DFT results

Task: estimate the PET-OMAD-S+D3(BJ) (machine-learned potential) result for CdHgSSe (P3m1).
Answer: bulk elastic modulus 60 GPa

Q: What does r²SCAN give for NaAsTe$_{2}$ (P4/mbm)?
A: The ΔH$_{f}$ is -0.2 eV/atom.

Task: estimate the RPBE result for HfSnSi2O8 (Immm).
Answer: cell volume per atom 11 Å^3/atom

Task: estimate the GGA-PBE result for L12 ScPd$_{3}$.
Answer: lowest Γ-point phonon frequency excluding acoustic modes (imaginary reported as negative) 129.1 cm⁻¹

Task: estimate the SevenNet-l3i5+D3(BJ) (machine-learned potential) result for Sn2GeSiO8 (Cmmm).
Answer: ΔH$_{f}$ -1.9 eV/atom

Q: What does r²SCAN give for alpha-WB (I41/amd) (-1.6% biaxial strain in the (001) plane)?
A: The D(E) averaged from about 0.2 eV below to about 0.2 eV above E$_{F}$ is 0.285 states/eV per atom, the strain energy per atom is 10.72 meV/atom and the avg. in-plane stress (+ = tension) is -10.31 GPa.

Q: What does rev-vdW-DF2 give for ScIn7N8 (C2/m) (remark: doubtful: it includes the strain energy of another functional's geometry)?
A: The ΔH$_{f}$ is -0.1 eV/atom.

Task: estimate the PET-OMat-S (machine-learned potential) result for rock-salt LiBr (Fm$\bar{3}$m).
Answer: cell volume per atom 21 Å^3/atom
When it is measured, the volume is 20.81 Å³/atom (diffraction).

Task: estimate the MACE-MPA-0+D3(BJ) (machine-learned potential) result for CsNaSeO$_{4}$ (P$\bar{3}$m1).
Answer: elastic constant C$_{11}$ 41.63 GPa, elastic constant C$_{12}$ 25.41 GPa, elastic constant C$_{13}$ 6.40 GPa, elastic constant C$_{33}$ 89.50 GPa and elastic constant C$_{44}$ -1.99 GPa

Task: estimate the GGA-PBE result for Ge$_{4}$SSe$_{3}$ (Pm) (-3% biaxial strain in the (001) plane) (remark: doubtful: the gap is so narrow that the bands may be crossed or inverted).
Answer: calculated E$_{g}$ 0.1 eV
Experiment gives GeS0.25Se0.75 (alloy, Pnma) a band gap of 1.27 eV (nanostructure, diffuse reflectance).

Q: What does GGA-PBEsol give for beta-Sn (+1% biaxial strain in the (001) plane) (remark: without LO-TO splitting)?
A: The highest optical phonon frequency at Γ is 125 cm⁻¹.
In the lab, unstrained Sn (β-Sn, I41/amd) shows a highest zone-centre phonon of 132.5 cm⁻¹ (Γ5 mode, neutron scattering).

Q: What does GFN1-xTB (tight binding) give for Si$_{3}$C$_{2}$Ge (P3m1) (at 20 GPa)?
A: The D(E) averaged from about 0.4 eV below to about 0.4 eV above E$_{F}$ is 0.145 states/eV per atom.

Q: What does PBE+D3(BJ) give for demicheleite-(Cl) (BiSCl) (+3% biaxial strain in the (001) plane, other dimensions held)?
A: The avg. NN distance r$_{NN}$ is 2.714 Å, the minimum first-shell distance around S is 2.618 Å and the longest S bond length in the first coordination shell is 2.752 Å.

Q: What does GFN1-xTB (tight binding) give for GeSi$_{2}$N$_{4}$ (Imma) (+1.6% biaxial strain in the (001) plane, other dimensions held) (remark: without LO-TO splitting)?
A: The highest optical phonon frequency at Γ is 707 cm⁻¹.

Task: estimate the DFT-LDA result for Ba$_{2}$LiSbO$_{4}$ (P4/mmm) (remark: doubtful: it includes the strain energy of another functional's geometry).
Answer: ΔH$_{f}$ -2.2 eV/atom

Task: estimate the DFT-LDA result for MoReS$_{4}$ (P$\bar{3}$m1) (at 0.5 GPa).
Answer: calculated E$_{g}$ 0.0 eV

Task: estimate the MACE-MPA-0 (machine-learned potential) result for Cu$_{2}$InAlO$_{4}$ (P$\bar{3}$m1).
Answer: bulk elastic modulus 130 GPa

Task: estimate the GGA-PBE result for SnSi4C5 (P3m1) (+3.38% shear strain between [1-100] and [11-20]).
Answer: hole effective mass (harmonic mean over directions) 0.608 m0, strain energy per atom 6.603 meV/atom and shear stress τ 5.383 GPa

Task: estimate the PW91 result for Mg$_{3}$ZnO$_{4}$ (P4/mmm).
Answer: calculated E$_{g}$ 2.8 eV

Q: What does SCAN give for Ir?
A: The cell volume per atom is 14 Å^3/atom.
As measured, Ir (Fm-3m) has a volume of 14.15 Å³/atom (diffraction).

Q: What does GGA-PBE give for zinc-blende NbN (F-43m)?
A: The bulk elastic modulus is 227 GPa.
Experimentally, NbN (hexagonal epsilon, P63/mmc) has a bulk modulus of 373 GPa (ceramic, 300 K, ultrasonic measurements).

Task: estimate the GGA-PBEsol result for In3GaP4 (P-43m) (-3.6% uniaxial strain along [110]).
Answer: volumetric mass density 4.741 g/cm³, avg. NN distance r$_{NN}$ 2.425 Å, minimum first-shell distance around P 2.362 Å, longest P bond length in the first coordination shell 2.532 Å and mean lateral strain ε$_{lat}$ 0.967 %

Q: What does HSE06@PBE give for MgNb$_{2}$O$_{6}$ (P$\bar{4}$2$_{1}$m) (+0.75% uniaxial strain along [110])?
A: The calculated E$_{g}$ is 4.4 eV.
Experiment gives unstrained MgNb2O6 (Pbcn) an optical gap of 4.2 eV (single crystal, 15 K, optical absorption edge).

Q: What does GGA-PBEsol give for HfSiC$_{2}$ (P6$_{3}$mc) (+1.5% biaxial strain in the (10-10) plane) (remark: without LO-TO splitting)?
A: The highest optical phonon frequency at Γ is 817 cm⁻¹.